Computed values

## ordered AlP0.8As0.2 in #82, (100) surface plane, 17.4 Å film
SCAN results
calculated band gap Eg: 0.71 eV

## CaIn2P2 in P63/mmc
GGA-PBEsol results
calculated band gap Eg: 0.46 eV

## wurtzite indium arsenide, (10-10) surface plane, 7.5 Å film
GGA-PBEsol results
calculated band gap Eg: 0.81 eV
experiment: InAs (wurtzite, P63mc): band gap = 0.48 eV (nanostructure, 10 K, polarized photocurrent spectroscopy)

## ThAgPO, (100) film, about 8 Å thick (on the ordered crystal's own axes), with Sn for the outermost Th
HSE results
calculated band gap Eg: 0.00 eV

## titanium orthosilicate (TiSiO4) in #3
GGA-PBEsol results
calculated band gap Eg: 4.03 eV

## In4Te3S, sheet
PBE0@PBE results
calculated band gap Eg: 2.54 eV

## Hf1 Pb1 S3 in #62
HSE06@PBE results
calculated band gap Eg: 2.40 eV

## Hf2 Se6 Zr1 in #12
HSE06@PBE results
calculated band gap Eg: 0.96 eV

## Mo1 S1 Se1 in #186, ultrathin sheet, 2 layers
PBE+D3(BJ) results
calculated band gap Eg: 0.86 eV
experiment: Mo1 S1 Se1 (P3m1): optical gap = 1.68 eV (film, 1 layer, photoluminescence)

## chromium (Cr), slab cut parallel to the (001) plane, about 10 Å thick
r²SCAN results
remark: doubtful
calculated band gap Eg: 0.00 eV

## zirconium germanate (ZrGeO4) in #65, (010) surface plane, 13.4 Å film
GGA-PBEsol results
calculated band gap Eg: 1.18 eV

## La1 O6 Y3 in #156
GGA-PBE results
calculated band gap Eg: 3.99 eV